compound  symmetry  method  result  experimental value
ZnPo  P6₃mc  r²SCAN+rVV10  calculated bandgap 0.19 eV  -
La3Sb5O12  I-43m  r2SCAN meta-GGA  formation enthalpy -2.37 eV atom⁻¹  -
CaLa2Si  Pnma  DFT (PBE)  V/N 31.8 Å^3/atom  -
BaGa₂Se₄  I422  r²SCAN+rVV10  V/N 28.5 Å^3/atom  -
LaY₆Ni  P3̄m1  r2SCAN meta-GGA  D_calc 4.83 g/cm³; decomposition energy (negative if stable) 63 meV atom⁻¹; crystal binding energy relative to isolated atoms 4.20 eV atom⁻¹; density of states at the Fermi level 0.76 per eV per atom  -
CaTi₄CN₄  R3̄m  PBEsol with the coupling to phonons  Sommerfeld coefficient 10.39 mJ/(mol K²)  -
AlOI  Pca21  r2SCAN meta-GGA  DOS effective mass of electrons mde 0.37 m_e; minimum directional electron effective mass 0.32 m_e; largest principal value of the conduction-band effective mass tensor 0.42 m_e; CB to CB+1 separation ΔE at the CBM k-point 2.13 eV; hole DOS mass 2.10 m_e; lowest hole effective mass in any crystal direction 0.49 m_e  -
RbSbCl₃F  P2₁/m  r2SCAN meta-GGA  highest zone-centre vibrational wavenumber excluding the longitudinal-optical (LO) shift 559 cm⁻¹; phonon frequency ω of the strongest Raman-active mode with 120 < ω < 400 cm⁻¹ 274 cm⁻¹; absolute Raman efficiency of the dominant line in the 120–400 cm⁻¹ window 1723.5 10⁻⁹ per cm and steradian; combined scattering efficiency of all Raman peaks from 120 to 400 cm⁻¹ (longitudinal optical phonons omitted) 2381.2 10⁻⁹ per cm and steradian; area of the dominant Raman band in the 120–400 cm⁻¹ window normalised to the whole-spectrum area 61 %  -
Lu2ZrSb2  P4/nmm  r²SCAN+rVV10, from the Fermi surface  average plasma frequency ωp 2.59 eV  -
ReOs  Pmma  r2SCAN meta-GGA  D_calc 21.81 g/cm³; decomposition energy (negative if stable) 13 meV atom⁻¹; crystal binding energy relative to isolated atoms 7.92 eV atom⁻¹; density of states at the Fermi level 0.64 per eV per atom  -
Cu₂MoSe₄  I4̄2m  r²SCAN+rVV10  D_calc 5.51 g/cm³; crystal binding energy relative to isolated atoms 3.98 eV atom⁻¹  -
BiBr₃  P2₁/c  r²SCAN+D4  D_calc 5.70 g/cm³; decomposition energy (negative if stable) 24 meV atom⁻¹  density 5.7 g/cm³ (298 K)
Pd₄Zn₃I  I4/mmm  r²SCAN+rVV10  V/N 17.2 Å^3/atom  -
Sr₂Pb  Pnma  r2SCAN meta-GGA  formation enthalpy -0.72 eV atom⁻¹  -
Cu₆P₂Se  I4/mmm  r2SCAN meta-GGA  formation enthalpy -0.11 eV atom⁻¹  -
LiNi2Al4  P4/mmm  r2SCAN meta-GGA  300 K resistivity of 8-nm-wide square nanowires calculated with the r²SCAN functional 15.5 uOhm cm  -
WOClF  Immm  r²SCAN+rVV10, for the best-conducting or the mean polarisation  ħω at interband Im ε = 1 (best-conducting or mean polarization) 4.16 eV; first plasmon energy Ep (best-conducting or mean polarisation) 3.00 eV  -
K6HCl3  P3m1  r²SCAN, for the best-conducting or the mean polarisation  ħω at interband Im ε = 1 (best-conducting or mean polarization) 4.89 eV; first plasmon energy Ep (best-conducting or mean polarisation) 1.79 eV  -
Cs2GeV2O8  P-3  r²SCAN+rVV10  D_calc 4.06 g/cm³; decomposition energy (negative if stable) 64 meV atom⁻¹; crystal binding energy relative to isolated atoms 5.31 eV atom⁻¹  -
L11 AgSbTe₂  -  r²SCAN+rVV10  net magnetization 0.00 μB/atom  -
Na2CdSe2  Ibam  r²SCAN+rVV10  net magnetization 0.00 μB/atom  -
NbNiB  Cmcm  r2SCAN meta-GGA  net magnetization 0.00 μB/atom  -
ScZr₂O₅Br  P2₁/m  HSE06+D3  formation enthalpy -3.40 eV atom⁻¹  -
YAl₂Ge₂  P3̄m1  DFT (PBE)  V/N 21.1 Å^3/atom  volume 20.52 Å³/atom (diffraction)